Calculated properties

Ag2CdBr4 (#42) by r2SCAN meta-GGA => average volume per atom 32.0 A^3/atom
Ti2Te3 (#12) by r2SCAN meta-GGA => average volume per atom 25.5 A^3/atom
KSn2S4 (#8) by r2SCAN meta-GGA => average volume per atom 29.7 A^3/atom
ZrSn3S7Se (#6) by MACE-MPA-0+D3(BJ) (machine-learned potential) => average volume per atom 22.6 A^3/atom
SrCuGa6 (#123) by r2SCAN meta-GGA => average volume per atom 18.9 A^3/atom
La2PtNiZn4 (#38) by PET-OMat-S (machine-learned potential) => average volume per atom 19.8 A^3/atom
Ir6CoGa5 (#71) by DFT (PBEsol) => average volume per atom 13.5 A^3/atom
Nb2WGe2 (#127) by DFT (PBEsol) => average volume per atom 15.9 A^3/atom
LaInOSe2 (#129) by HSE06 hybrid DFT => average volume per atom 22.9 A^3/atom
CoNiCu2 (C2/m) by PET-OMat-S (machine-learned potential) => average volume per atom 11.3 A^3/atom
CdI2-type SiS2 (#164) by HSE06+D3 => average volume per atom 18.3 A^3/atom; vs measured: SiS2 (I-42d): volume 21.34 Å³/atom (diffraction)
Cd4OSe3 (#31) by r2SCAN meta-GGA => average volume per atom 25.2 A^3/atom
KLa2MnO5 (#71) by HISS => average volume per atom 15.1 A^3/atom
Zn6S5Se (#21) by HSE06 hybrid DFT => average volume per atom 20.5 A^3/atom
EuIr2 (#227) by r2SCAN meta-GGA => average volume per atom 18.4 A^3/atom
Pb3Se2S (#63) by DFT-LDA => average volume per atom 27.6 A^3/atom
Hf3SnS8 (#10) by rVV10 => average volume per atom 23.1 A^3/atom
PdPt7Te12 (#6) by PET-OMat-S (machine-learned potential) => average volume per atom 25.1 A^3/atom
TiIr (#123) by r2SCAN meta-GGA => average volume per atom 14.9 A^3/atom; vs measured: volume 15.21 Å³/atom (diffraction)
pyrite-type GeN2 by N12 => average volume per atom 8.4 A^3/atom
Ta4Hf3VC6 (P1) by r2SCAN meta-GGA => average volume per atom 12.7 A^3/atom
Sn2NiF6 (#147) by r²SCAN+rVV10 => average volume per atom 13.8 A^3/atom
Cd2TiO4 (#95) by r2SCAN meta-GGA => average volume per atom 13.1 A^3/atom
PtPdAuGa (P4mm) by DFT (PBEsol) => average volume per atom 15.1 A^3/atom
TiW2Re4 (#107) by DFT (PBEsol) => average volume per atom 15.0 A^3/atom
Cd4AlGa3As4S4 (R3m) by SevenNet-0 (machine-learned potential) => average volume per atom 24.7 A^3/atom
Ru16SiGe (C2/m) by GFN1-xTB (tight binding) => average volume per atom 14.1 A^3/atom
CaIrAl6 (P4/mmm) by DFT (PBEsol) => average volume per atom 19.1 A^3/atom
Pb2CuO3 (#71) by DFT (PBEsol) => average volume per atom 14.8 A^3/atom
Ba2ZnSb2 (#36) by r2SCAN meta-GGA => average volume per atom 36.7 A^3/atom; vs measured: Ba2ZnSb2 (Ibam): volume 35.37 Å³/atom (200 K, diffraction)
Sn2Ge5C (#6) by PET-OMat-S (machine-learned potential) => average volume per atom 23.4 A^3/atom
CsCuS (#63) by HSE06 hybrid DFT => average volume per atom 34.7 A^3/atom